{"formula": "CrB-type PtHf", "measured": "PtHf (Pm-3m): volume = 16.85 Å³/atom (diffraction)", "xc": "r²SCAN", "volume [Å³/atom]": 18.6}
{"formula": "CdI2-type nickel ditelluride", "measured": "volume = 22.94 Å³/atom (diffraction)", "xc": "GGA-PBEsol", "volume [Å³/atom]": 21.8}
{"formula": "PbFCl-type strontium fluoride chloride", "measured": "volume = 19.74 Å³/atom (diffraction)", "xc": "r²SCAN", "volume [Å³/atom]": 19.8}
{"formula": "titanium silicocarbide (Ti₃SiC₂)", "sg": "P6₃/mmc, hexagonal", "measured": "volume = 12.06 Å³/atom (diffraction)", "xc": "r2SCAN+rVV10", "volume [Å³/atom]": 11.9}
{"formula": "xenotime YPO4", "sg": "I41/amd", "measured": "volume = 11.94 Å³/atom (diffraction)", "xc": "vdW-DF-cx", "volume [Å³/atom]": 11.9}
{"formula": "double perovskite tricalcium tungstate", "measured": "volume = 12.91 Å³/atom (diffraction)", "xc": "optB86b-vdW", "volume [Å³/atom]": 12.8}
{"formula": "inverse spinel magnesium indium sulfide", "sg": "Imma, orthorhombic", "measured": "MgIn2S4 (Fd-3m): volume = 21.80 Å³/atom (diffraction)", "xc": "revTPSS", "volume [Å³/atom]": 22.3}
{"formula": "fluorite europium difluoride", "measured": "volume = 16.23 Å³/atom (diffraction)", "xc": "GGA-PBE", "volume [Å³/atom]": 16.9}
{"formula": "Hg₃AsS₄Br", "sg": "P6₃mc, hexagonal", "xc": "GGA-PBE", "volume [Å³/atom]": 28.3}
{"formula": "Tb₂Ba₃P₄S₁₆", "sg": "Pbcn, orthorhombic", "measured": "volume = 24.74 Å³/atom (293 K, diffraction)", "xc": "BLYP", "volume [Å³/atom]": 28.0}
{"formula": "gadolinium(III) oxide (Gd₂O₃)", "sg": "Ia3̄, cubic", "measured": "volume = 15.70 Å³/atom (diffraction)", "xc": "HSE06+D3", "volume [Å³/atom]": 15.3}
{"formula": "CrPdO₂", "sg": "R3̄m, rhombohedral", "xc": "rVV10", "volume [Å³/atom]": 11.6}
{"formula": "antifluorite sodium telluride", "measured": "volume = 32.42 Å³/atom (diffraction)", "xc": "r²SCAN", "volume [Å³/atom]": 32.3}
{"formula": "lithium nickel phosphate (LiNiPO₄)", "sg": "Pnma, orthorhombic", "measured": "volume = 9.81 Å³/atom (diffraction)", "xc": "r2SCAN+rVV10", "volume [Å³/atom]": 9.6}
{"formula": "In₅RhCe", "sg": "P4/mmm, tetragonal", "xc": "PBE+D3", "volume [Å³/atom]": 23.1}
{"formula": "Sn₂K₂S₅", "sg": "C2/c, monoclinic", "xc": "HSE06+D3", "volume [Å³/atom]": 25.1}
{"formula": "Lu₅Ge₃", "sg": "P6₃/mcm, hexagonal", "xc": "rev-vdW-DF2", "volume [Å³/atom]": 22.6}
{"formula": "barium zinc fluoride (BaZnF₄)", "sg": "Cmc2₁, orthorhombic", "measured": "volume = 14.79 Å³/atom (10 K, diffraction)", "xc": "HSE", "volume [Å³/atom]": 15.2}
{"formula": "half-Heusler BiPtLu", "xc": "r2SCAN0", "volume [Å³/atom]": 23.9}
{"formula": "hexagonal lanthanum oxysulfide", "measured": "volume = 19.70 Å³/atom (diffraction)", "xc": "revPBE+D3", "volume [Å³/atom]": 19.4}
{"formula": "rock-salt HfN", "sg": "Fm-3m", "measured": "volume = 11.53 Å³/atom (diffraction)", "xc": "GGA-PBEsol", "volume [Å³/atom]": 11.4}
{"formula": "NaCl-type holmium mononitride", "measured": "volume = 14.44 Å³/atom (diffraction)", "xc": "vdW-DF3-opt2", "volume [Å³/atom]": 14.2}
{"formula": "AlNb₄C₃", "sg": "P6₃/mmc, hexagonal", "xc": "LDA", "volume [Å³/atom]": 12.5}
{"formula": "Ni2NbSn", "sg": "Fm-3m", "measured": "volume = 14.74 Å³/atom (diffraction)", "xc": "RPBE", "volume [Å³/atom]": 15.2}
{"formula": "1T-vanadium dichloride", "xc": "optB88-vdW", "volume [Å³/atom]": 20.9}
{"formula": "vacancy-ordered double perovskite cesium hexaiodostannate(IV)", "measured": "volume = 43.67 Å³/atom (293 K, diffraction)", "xc": "r2SCAN+rVV10", "volume [Å³/atom]": 43.5}
{"formula": "InGdBa₂Te₅", "sg": "Cmc2₁, orthorhombic", "measured": "volume = 35.32 Å³/atom (153 K, diffraction)", "xc": "optB86b-vdW", "volume [Å³/atom]": 36.1}
{"formula": "hexagonal Laves phase Os₂Sc", "xc": "BLYP", "volume [Å³/atom]": 17.4}
{"formula": "CdFe₂O₄ spinel ferrite", "xc": "r2SCAN+rVV10", "volume [Å³/atom]": 11.7}
{"formula": "lithium trihydrogen selenite (Li(H₂SeO₃)(HSeO₃))", "sg": "Pc, monoclinic", "measured": "volume = 10.82 Å³/atom (diffraction)", "xc": "vdW-DF2", "volume [Å³/atom]": 11.8}
{"formula": "Ba2ZnV2O8", "sg": "P21/c", "measured": "volume = 15.12 Å³/atom (diffraction)", "xc": "rev-vdW-DF2", "volume [Å³/atom]": 15.1}
{"formula": "triiron silicide (Fe₃Si)", "sg": "Fm3̄m, cubic", "measured": "volume = 11.34 Å³/atom (diffraction)", "xc": "RPBE", "volume [Å³/atom]": 11.3}